Simulation summary

| crystal | symmetry | system | theory | remark | result | expt. |
|---|---|---|---|---|---|---|
| cubic neptunium phosphide | No. 225 | - | DFT-LDA | - | DOS within ~0.2 eV of EF 3.463 states/eV per atom; average band velocity magnitude at EF 0.932 10⁵ m/s; spin polarization ratio near the Fermi energy 84.56 %; G_Hill 49.05 GPa; Young's modulus (Voigt–Reuss–Hill average) 127.8 GPa; C11 303.0 GPa | - |
| C4H10Se | P1 | - | r²SCAN+D3(BJ) | - | electron band mass 1.13 m0 | - |
| tetragonal Cl2 Cr1 F4 La1 | No. 139 | +2% (001) biaxial strain | PBEsol+SOC | - | largest on-site spin moment 2.791 μB; maximum on-site orbital magnetic moment (absolute value) 0.046 μB | - |
| reidite (ZrSiO4) | I41/a | -0.75% biaxial strain in the (110) plane | rigid-ion Morse (force field) | - | strain energy 1.755 meV atom⁻¹; mean in-plane stress σ∥ (positive = tensile) -3.809 GPa | - |
| tetragonal Co4 Nb1 Ti5 | No. 123 | 9 GPa | DFT (PBEsol) | - | cell volume per atom 12.8 Å^3/atom | - |
| orthorhombic Ba2 P2 Sn1 | No. 71 | - | DFT (PBEsol) | - | DOS within ~0.2 eV of EF 0.235 states/eV per atom | - |
| rhombohedral Al7 As2 P2 Sb3 | No. 160 | - | MACE-MPA-0 (machine-learned potential) | - | bulk modulus B0 69 GPa | - |
| tetragonal Fe4 Ir3 Ni1 | No. 139 | - | DFT (PBEsol) | not the ground state | a 3.679 Å; lattice parameter c 14.35 Å; mass per unit volume 14.69 g cm⁻³; average nearest-neighbor distance 2.557 Å | - |
| monoclinic dibarium silicate | No. 11 | -1.2% (100) biaxial strain | DFT (r2SCAN) | - | strain energy 1.722 meV atom⁻¹; mean in-plane stress σ∥ (positive = tensile) -1.081 GPa | - |
| tetragonal F5 Fe1 K2 | No. 123 | - | hybrid DFT (HSE06) | - | total magnetic moment per atom 0.00 μ_B/atom | - |
| orthorhombic silicon monotelluride | No. 74 | at the lattice parameters of SiSe | r²SCAN+D3(BJ) | - | DOS within ~0.2 eV of EF 0.184 states/eV per atom; average band velocity magnitude at EF 4.311 10⁵ m/s | - |
| TaSe5 | Cmcm | - | r²SCAN+D3(BJ) | - | DOS within ~0.4 eV of EF 0.333 states/eV per atom | - |
| tetragonal Co1 Nb1 Ta1 | No. 125 | - | r²SCAN+rVV10 | - | cell volume per atom 15.2 Å^3/atom | - |
| tetragonal Ru1 Zn2 Zr3 | No. 139 | ordering with I4/mmm symmetry, 67% of pairs unlike | DFT (PBEsol) | - | formation energy from the elements -0.35 eV/atom | - |
| orthorhombic vanadium(IV) oxybromide | No. 71 | non-spin-polarized | r²SCAN+D3(BJ) | - | cell volume per atom 20.1 Å^3/atom | - |
| orthorhombic molybdenum diphosphide | No. 36 | 9 GPa | DFT-LDA | - | computed bandgap energy 0.00 eV | MoP2 (orthorhombic Cmc21) at ambient pressure: band gap 0 eV (metallic, no gap) |